Computed values

At the the study of adsorption in HSE06+D4 (starting from r2SCAN+rVV10's structures) level, a (001) slab of AgIn<sub>3</sub>Sb<sub>2</sub>Te<sub>2</sub> [P-4m2] (remark: at this coverage) shows an energy of adsorption of hydrogen from D4-corrected HSE06 of 1.72 eV.
At the r2SCAN+U level, spinel CoCr2O4 [Fd-3m] shows a volumetric mass density of 5.18 g cm⁻³ and an E<sub>hull</sub> (compound itself excluded from the hull) of -81 meV per atom. Experimentally, it has a density of 5.14 g/cm³ (298 K).
At the r2SCAN+rVV10 level, a neutral missing O atom (V<sub>O</sub>) in Ba<sub>6</sub>YO<sub>7</sub> [R-3] (oxygen chemical potential at its upper limit) shows a formation energy of 6.66 eV.
At the r2SCAN meta-GGA level, the (100) surface of SnV4O12 [C2] shows a specific surface energy of 0.49 J/m2.
According to the study of a defect in DD-RSH-CAM (with r2SCAN+rVV10's lattice and size correction), Au in an interstitial position (Au<sub>i</sub>) in BiIn<sub>2</sub>Se<sub>4</sub>I [Pnma] has a distance of the deepest charge transition level from the closer band edge, calculated with DD-RSH-CAM of 0.46 eV.
According to RPA, on RPBE's structures, a (001) slab of La<sub>2</sub>TiPd<sub>9</sub> [P4/mmm] has an adsorption energy of OH in the random phase approximation of -1.49 eV.
At the r2SCAN+rVV10 level, a (105) slab of Nb<sub>5</sub>Si<sub>2</sub>As [I4/mcm] shows a specific surface energy of 2.65 J/m2.
At the r2SCAN meta-GGA level, the (100) surface of CoP3 [Im-3] (slab: large) shows a H adsorption energy (r2SCAN) of -1.00 eV, a S adsorption energy (r2SCAN) of -0.929 eV and a r2SCAN adsorption energy of H relative to that of S of -0.07 eV.
According to r2SCANh, Rb<sub>2</sub>Zn<sub>5</sub>As<sub>4</sub> [Cmcm] has an atomic volume of 22.0 Å³ per atom. As measured, Rb2Zn5As4 (Cmcm) has a volume of 22.12 Å³/atom (173 K, diffraction).
According to the study of doping limits (r2SCAN, against HSE06's band edges), Cu<sub>2</sub>Al<sub>2</sub>TeSe<sub>3</sub> [C2] has an n-type doping limit (E<sub>CBM</sub> − E<sub>F</sub>) of 1.04 eV and a VBM-referenced Fermi energy at the hole-doping limit of 0.02 eV.
According to DFT (PBEsol), the (110) surface of TbDy2Pd [Pnma] has a specific surface energy of 1.20 J/m2.
At the DFT (PBEsol) level, Ta<sub>3</sub>Al<sub>2</sub>N [P4<sub>1</sub>32] shows a volumetric mass density of 11.95 g cm⁻³, an E<sub>hull</sub> (compound itself excluded from the hull) of -16 meV per atom and a density of states at the Fermi level of 0.29 per eV per atom.
At the r2SCAN+U level, Ba<sub>7</sub>CaCr<sub>8</sub>F<sub>40</sub> [P1] shows a ΔH<sub>f</sub> of -3.60 eV atom⁻¹.
At the r2SCAN meta-GGA level, ScZrC<sub>2</sub> [R-3m] shows a net magnetic moment μ of 0.00 μB/atom.
According to optB86b-vdW, PbIBr2 [C2/m] has a ΔH<sub>f</sub> of -0.64 eV atom⁻¹.
According to r2SCAN+U, a (01-1) slab of Ca<sub>3</sub>CoRhO<sub>6</sub> [C2/c] has an E<sub>ads</sub>(CO) on a metal or metalloid ion of -0.34 eV.